Calculated properties

Crystal	Space group	Case	measured	Functional	Result
Ru2Ni2CuAl5 intermetallic	#10	uniaxial strain ε = -1.2% along [001]	-	DFT-PBEsol	cell length a 6.383 Å; cell parameter along the b axis 3.031 Å; c 6.466 Å; ρ 6.882 g cm⁻³; average nearest-neighbour interatomic distance 2.503 Å; minimum distance from Al to its nearest neighbors 2.468 Å
Zr2InC MAX phase	-	(0001)-plane biaxial strain: -1%	unstrained Zr2InC (P63/mmc): a = 3.349 Å (powder, X-ray diffraction), density = 7.1 g/cm³	DFT (r2SCAN)	cell length a 3.328 Å; c 15.12 Å; ρ 7.079 g cm⁻³; average nearest-neighbour interatomic distance 2.513 Å; minimum distance from In to its nearest neighbors 3.182 Å; largest In–ligand distance in the first coordination shell 3.328 Å
copper gallium aluminum oxide Cu2GaAlO4	#58	(001)-plane biaxial strain: -3%	-	DFT-PBEsol	cell length a 4.903 Å; cell parameter along the b axis 11.01 Å; c 2.979 Å; ρ 5.941 g cm⁻³; average nearest-neighbour interatomic distance 1.825 Å; minimum distance from Ga to its nearest neighbors 1.939 Å
Hf2Nb2TiC5	I4mm	at 4 GPa	-	DFT-PBEsol	cell length a 3.163 Å; c 22.24 Å; ρ 9.710 g cm⁻³; average nearest-neighbour interatomic distance 2.188 Å; minimum distance from Nb to its nearest neighbors 2.121 Å; largest Nb–ligand distance in the first coordination shell 2.284 Å
Mg2SnGeO4	#8	uniaxial strain ε = -3% along [100]	-	rev-vdW-DF2	cell length a 4.251 Å; cell parameter along the b axis 4.360 Å; c 11.09 Å; ρ 4.912 g cm⁻³; average nearest-neighbour interatomic distance 2.063 Å; minimum distance from Ge to its nearest neighbors 1.924 Å
lead tin sulfide PbSn4S5	#139	(001)-plane biaxial strain: +1.6%	unstrained PbSn4S5 (montesite): density = 5.66 g/cm³ (natural, massive; species status uncertain)	DFT-PBEsol	cell length a 4.147 Å; c 28.78 Å; ρ 5.652 g cm⁻³; average nearest-neighbour interatomic distance 2.845 Å; minimum distance from S to its nearest neighbors 2.819 Å; largest S–ligand distance in the first coordination shell 2.944 Å
Ta2Nb2SSe7	-	2D sheet	-	DFT-PBEsol	cell length a 6.830 Å; cell parameter along the b axis 11.83 Å; average nearest-neighbour interatomic distance 2.538 Å; thickness d from the bottommost to the topmost atom 3.355 Å
Si4CGe3	#38	-	-	DFT-PBEsol	cell length a 3.702 Å; cell parameter along the b axis 7.448 Å; c 10.50 Å; ρ 3.926 g cm⁻³; average nearest-neighbour interatomic distance 2.159 Å